We ran r2SCAN meta-GGA on NaSb [P21/c] (-2.4% biaxial strain in the (100) plane) and found that its cell parameter a is 6.838 Å, its unit cell dimension b is 6.184 Å, its cell parameter along the c axis is 12.18 Å, its calculated density is 4.167 g/cc, its mean nearest-neighbour distance is 3.013 Å and its shortest Na nearest-neighbour distance is 3.167 Å. In experiments on NaSb (P21/c), a = 6.8, b = 6.34, c = 12.48 Å (experimental cell quoted from Crystal Structures 1, on the paper's own axes). In experiments on unstrained NaSb (P21/c), the density is 4.03 g/cm³ (X-ray).

We ran revPBE on rorisite (CaFCl) (+1.2% biaxial strain parallel to (100)) (remark: doubtful) and found that its directional harmonic mean hole mass ⟨1/mh*⟩⁻¹ is 6.170 mₑ.

We ran SevenNet-0 (machine-learned potential) on Pb₂NbSnO₆ [No. 25] and found that its atomic volume is 16.5 Å³ per atom.

We ran DFT (PBEsol) on Rb4TiPtBr12 [P-3m1] and found that its CBM effective mass is 0.76 mₑ.

When NaLiMn₃O₆ [No. 5] is calculated with r²SCAN+rVV10, the net magnetic moment μ is 0.45 μ_B/atom.

When AuBiSSe [No. 160] (at a pressure of 3 GPa) is calculated with vdW-DF-cx, the atomic volume is 27.6 Å³ per atom.

When Sb₂AsPO₁₀ [No. 5] (+1.5% axial strain in the [001] direction) is calculated with HSE06@PBE, the theoretical smallest valence-to-conduction band gap at the same k-point is 3.656 eV.

When Li₂Mg [No. 63] (cell parameters taken from Li₂In) is calculated with DFT-LDA, the theoretical electronic band gap is 0.00 eV.

When Si₅C₃ [No. 8] (+2.25% shear deformation between [001] and [010]) is calculated with r2SCAN meta-GGA, the theoretical electronic band gap is 0.00 eV.

When MgZnO₂ [No. 8] (+1.5% biaxial strain parallel to (001)) is calculated with PET-OMAD-S+D3(BJ) (machine-learned potential), the ΔE vs. the undeformed cell is 2.735 meV per atom and the avg. in-plane stress (+ = tension) is 2.495 GPa.

When FeCoSi₄ [No. 166] (+1.2% axial strain in the [1-100] direction) is calculated with SCAN, the average DOS within approximately ±0.2 eV of the Fermi level is 0.562 states/eV per atom.

When Mg₅ZnSe₆ [No. 65] is calculated with r2SCAN meta-GGA, the ΔHf is -1.30 eV atom⁻¹.

We ran PW91 on tellurium-I and found that its atomic volume is 34.6 Å³ per atom. Experiment gives it a volume of 34.00 Å³/atom (diffraction).

We ran PET-OMAD-S (machine-learned potential) on In₂Al₂AsSb₃ [No. 25] (+1.6% biaxial strain parallel to (100)) and found that its ΔE vs. the undeformed cell is 4.348 meV per atom and its avg. in-plane stress (+ = tension) is 1.443 GPa.

When Ru₂RhNiAl₄ [No. 166] (-3% axial strain in the [0001] direction) is calculated with PW91, the atomic volume is 13.0 Å³ per atom.

We ran r²SCAN+rVV10 on Ga2NAs [P3m1] (remark: doubtful: it includes the strain energy of another functional's geometry) and found that its ΔHf is -0.18 eV atom⁻¹.